Ru$_{3}$Si$_{4}$ (#12) by r2SCAN -> DOS near E$_{F}$ (about ±0.2 eV) 0.411 states/eV per atom
AlCu$_{2}$Eu (#166) by WC -> DOS near E$_{F}$ (about ±0.2 eV) 1.120 states/eV per atom, Fermi velocity averaged over the Fermi surface 2.649 10⁵ m/s, spin polarization around the Fermi energy 58.38 %, maximum spin magnetic moment on a single atom 6.691 Bohr magnetons
Al$_{6}$RhRu$_{5}$ (#65) by vdW-DF3-opt1 -> V/N 13.2 Å³/atom
LiO2F (P42/ncm) by r2SCAN+D3(BJ) -> harmonic average of the effective mass of holes over crystal directions 4.843 mₑ
Pd4Co5 (I4/mmm), no spin by rMGGAC -> DOS near E$_{F}$ (about ±0.2 eV) 2.076 states/eV per atom
manganese(II) carbodiimide (#194) by HISS (remark: not the ground state) -> calculated band gap E$_{g}$ 3.42 eV; vs measured: MnCN2 (R-3m): band gap = 3.4 eV (powder, 295 K, N K-edge X-ray emission and absorption)
Al$_{6}$As$_{2}$N$_{3}$P (#156) by PET-OMAD-S (machine-learned potential) -> V/N 15.5 Å³/atom
Cr$_{3}$Mo$_{5}$ (#229) by LDA (VWN) -> DOS near E$_{F}$ (about ±0.2 eV) 0.695 states/eV per atom
AlAs$_{3}$In$_{4}$P$_{2}$ (#160) by SCAN -> harmonic average of the effective mass of holes over crystal directions 0.103 mₑ
Se$_{2}$TaTe$_{4}$Ti$_{2}$ (#156) by LDA -> DOS near E$_{F}$ (about ±0.2 eV) 0.806 states/eV per atom
Cr3Si-type trimolybdenum silicide, biaxial ε$_{∥}$ = +1.5%, (001) plane by r2SCAN -> V/N 14.9 Å³/atom; vs measured: unstrained Mo3Si (Pm-3n): volume = 14.58 Å³/atom (diffraction)
strontium molybdate(VI) (#141) by r2SCAN (remark: doubtful: two programs disagree under PBEsol) -> effective mass of electrons 1.22 mₑ
C5H4N2O3S2 (P-1), at 1 GPa by rVV10 -> harmonic average of the effective mass of holes over crystal directions 1.732 mₑ
Co$_{2}$MgRhSc$_{4}$ (#166) by PET-OMat-S (machine-learned potential) (remark: without LO-TO splitting) -> maximum zone-center phonon frequency (no LO-TO splitting) 313 1/cm
MgGeF6 (P-31c) by SevenNet-0 (machine-learned potential) -> heat of formation -2.83 eV/atom
AlGaPTa$_{6}$ (#174) by HSE06 -> V/N 16.6 Å³/atom